Calculated properties

## CaMnCl4 [P2/m, #10]
LDA results
mean atomic volume: 22.7 Å³ per atom

## CoSn2 [I4/mcm, #140], under uniaxial strain of -1.5% in the [001] direction
MACE-MPA-0 (machine-learned potential) results
mean atomic volume: 18.4 Å³ per atom
experiment: unstrained CoSn2 (I4/mcm): volume = 18.42 Å³/atom (diffraction)

## Au2AgSn6 [C2/m]
PBEsol results
mean atomic volume: 23.4 Å³ per atom

## HoCoC [P42/mmc], at 5 GPa
PBEsol results
mean atomic volume: 13.9 Å³ per atom

## Ba3SrGe2O8 [Amm2]
rigid-ion Morse (force field) results
mean atomic volume: 14.3 Å³ per atom

## SnIBr2 [C2/m, #12], biaxially strained by -2% in the (001) plane
HSE06+D3 results
mean atomic volume: 45.3 Å³ per atom

## Tl2S [C2/m]
r2SCAN results
mean atomic volume: 30.4 Å³ per atom
experiment: Tl2S (R3): volume = 28.71 Å³/atom (diffraction)

## scheelite-type SrWO4, under uniaxial strain of +1.5% in the [110] direction
PET-OMat-S (machine-learned potential) results
mean atomic volume: 15.4 Å³ per atom

## SrCu2O2 [I41/amd, #141], biaxially strained by +1.5% in the (110) plane
HSE06 results
mean atomic volume: 15.0 Å³ per atom

## Co2Pt3Ni2 [R3m, #160]
EAM (force field) results
mean atomic volume: 12.7 Å³ per atom

## TaW4MoAs6 [P3m1, #156], under uniaxial strain of +0.8% in the [0001] direction
SevenNet-0 (machine-learned potential) results
mean atomic volume: 18.0 Å³ per atom

## Y5Cu4Ga [P4/mmm, #123], under uniaxial strain of +2.4% in the [001] direction
PET-MAD-S 1.6 (machine-learned potential) results
mean atomic volume: 21.3 Å³ per atom

## ScTaPd6 [P4/mmm, #123]
PET-OMat-S (machine-learned potential) results
mean atomic volume: 15.8 Å³ per atom

## Pb4STe3 [R-3m, #166], biaxially strained by -1.5% in the (0001) plane
PBEsol results
mean atomic volume: 30.9 Å³ per atom

## La2Ru4GeSb3 [P-4m2, #115]
mBEEF results
mean atomic volume: 20.5 Å³ per atom

## Nb10Pb7 [P-31m, #162]
PET-MAD-S 1.6 (machine-learned potential) results
mean atomic volume: 21.3 Å³ per atom

## Al2W2O7 [C2/m], at 10 GPa
HSE06 results
mean atomic volume: 10.2 Å³ per atom

## Pd2AsTe3 [P-3m1]
PBEsol results
mean atomic volume: 22.4 Å³ per atom

## Mn2Ag5Ga [Pbam]
HSE06 results
remark: not the ground state
mean atomic volume: 17.5 Å³ per atom

## SrMoS3 [Pm-3m, #221], under an applied pressure of 1.5 GPa
BEEF-vdW results
mean atomic volume: 21.6 Å³ per atom

## Ba3FeTa2O9 [P-3m1], +1.5% biaxial strain in the (0001) plane
CHGNet 0.3.0 (machine-learned potential) results
mean atomic volume: 14.6 Å³ per atom

## CoNi2CuSn4 [P3m1, #156]
PET-MAD-S 1.6 (machine-learned potential) results
mean atomic volume: 17.3 Å³ per atom

## Ga2Al2NP3 [Cm, #8], biaxially strained by -1% in the (100) plane
PBEsol results
mean atomic volume: 17.1 Å³ per atom

## Ru7Al3 [C2/m, #12], under an applied pressure of 8 GPa
r2SCAN results
mean atomic volume: 13.2 Å³ per atom

## Sc2Se2Te [Immm], -1% biaxial strain in the (001) plane
HSE06 results
mean atomic volume: 26.6 Å³ per atom

## YVO4 [I41/amd], -1% biaxial strain in the (100) plane
HSE06 results
mean atomic volume: 13.1 Å³ per atom
experiment: unstrained YVO4 (I41/amd): volume = 13.28 Å³/atom (diffraction)

## ZnGa2SiO6 [P-6m2, #187], under an applied pressure of 8 GPa
r2SCAN+D3(BJ) results
mean atomic volume: 9.8 Å³ per atom

## Au2AgCo2Zn2 [C2/m]
PBEsol results
remark: doubtful: it relaxed to a cell whose proportions differ from the given one's by over 8%
mean atomic volume: 14.0 Å³ per atom

## IrCu11 [P-62m, #189]
SevenNet-l3i5 (machine-learned potential) results
mean atomic volume: 12.2 Å³ per atom

## Co2Pt2Cu3 [C2/m, #12]
PBEsol results
mean atomic volume: 12.4 Å³ per atom

## Ta7Co [I4/mmm]
vdW-DF2 results
mean atomic volume: 18.3 Å³ per atom

## Pr2ZrO2 [I4/mmm]
PBEsol results
remark: doubtful: the cells may be in different spin or electronic states, so their differences needn't come from the stated change
mean atomic volume: 20.9 Å³ per atom